According to PET-OMat-S (machine-learned potential), Sc2O3 (R-3c) (-1% uniaxial strain along [1-100]) (remark: without LO-TO splitting) has a top optical phonon of 627 cm-1. Experiment gives unstrained Sc2O3 (Ia-3) a highest zone-centre phonon of 669 cm⁻¹ (powder, Raman).
According to LDA, 3C-SiC (F-43m, cubic) (uniaxial strain ε = +2.4% along [001]) (remark: without LO-TO splitting) has a top optical phonon of 791 cm-1. As measured, unstrained SiC (3C (zinc blende), F-43m) has a highest zone-centre phonon of 797.5 cm⁻¹ (292 K, FTIR reflectance).
According to SevenNet-l3i5 (machine-learned potential), TlBiO3 (Pbcm, orthorhombic) (lattice fixed to that of TlVO3) (remark: without LO-TO splitting) has a top optical phonon of 540 cm-1.
At the PBEsol level, an ultrathin sheet of MnBi2Se4 (remark: without LO-TO splitting) shows a top optical phonon of 190 cm-1.
At the WC level, rock-salt TlCl (remark: without LO-TO splitting) shows a top optical phonon of 92 cm-1. In experiments on TlCl (Pm-3m), the zone-centre TO phonon is 63.7 cm⁻¹ (table mostly at 300 K).
At the PBEsol level, SrTiN2 (P4/nmm, tetragonal) (remark: without LO-TO splitting) shows a top optical phonon of 812 cm-1.
According to PBE, cubic BaTiO3 (Pm-3m, cubic) (-1% equibiaxial strain in (001)) (remark: without LO-TO splitting) has a top optical phonon of 463 cm-1. In the lab, unstrained BaTiO3 (P4mm) shows a highest zone-centre phonon of 519 cm⁻¹ (polycrystal, Raman).
According to PET-OMat-S (machine-learned potential), Sr2MnFeO6 (Fm-3m) (remark: without LO-TO splitting) has a top optical phonon of 614 cm-1.
At the PBEsol level, GaAl3N4 (P3m1, trigonal) (remark: without LO-TO splitting) shows a top optical phonon of 806 cm-1.
At the GFN1-xTB (tight binding) level, TaNbW2S8 (Pmm2, orthorhombic) (remark: without LO-TO splitting) shows a top optical phonon of 411 cm-1.
At the Vashishta (force field) level, zinc-blende InP (F-43m, cubic) ([110], [001] shear strain component = +2.4%) (remark: without LO-TO splitting) shows a top optical phonon of 323 cm-1. When unstrained InP (zinc blende, F-43m) is measured, the highest zone-centre phonon is 305 cm⁻¹ (single crystal, 300 K, Raman scattering).
At the MACE-MPA-0 (machine-learned potential) level, RhIr3O8 (P2/m, monoclinic) (remark: without LO-TO splitting) shows a top optical phonon of 647 cm-1.
According to MEAM (force field), MnCoNi6 (P4/mmm, tetragonal) (remark: without LO-TO splitting) has a top optical phonon of 317 cm-1.
At the PBE level, CsKF2 (P4/mmm) (on the lattice of CsRbF2) (remark: without LO-TO splitting) shows a top optical phonon of 173 cm-1.
At the GFN1-xTB (tight binding) level, Ga5AlAs6 (R3, rhombohedral) (remark: without LO-TO splitting) shows a top optical phonon of 315 cm-1.
At the PET-OMat-S (machine-learned potential) level, GeTiCSn (Pmm2) (remark: without LO-TO splitting) shows a top optical phonon of 578 cm-1.
At the PBE+D3(BJ) level, NaGaSeTe (P-6m2, hexagonal) (remark: without LO-TO splitting) shows a top optical phonon of 236 cm-1.
At the SevenNet-0 (machine-learned potential) level, Pb3S2Se (I4/mmm) (remark: without LO-TO splitting) shows a top optical phonon of 166 cm-1.
At the SevenNet-0 (machine-learned potential) level, Sc7AlN8 (C2/m, monoclinic) (remark: without LO-TO splitting) shows a top optical phonon of 687 cm-1.
According to PBEsol, an ultrathin sheet of Sb2STe2 (isotropic in-plane strain of +1.5%) (remark: without LO-TO splitting) has a top optical phonon of 219 cm-1.
According to rev-vdW-DF2, SnC (P63/mmc) (remark: without LO-TO splitting) has a top optical phonon of 704 cm-1.
At the GFN1-xTB (tight binding) level, Zr2WMoS8 (P3m1, trigonal) (remark: doubtful: it relaxed to a cell whose proportions differ from the given one's by over 8%; without LO-TO splitting) shows a top optical phonon of 392 cm-1.
At the r2SCAN level, Mg4S2SeTe (P3m1) (remark: without LO-TO splitting) shows a top optical phonon of 392 cm-1.
At the PBEsol level, Al3GaO6 (Cm, monoclinic) (-1.5% equibiaxial strain in (010)) (remark: without LO-TO splitting) shows a top optical phonon of 825 cm-1.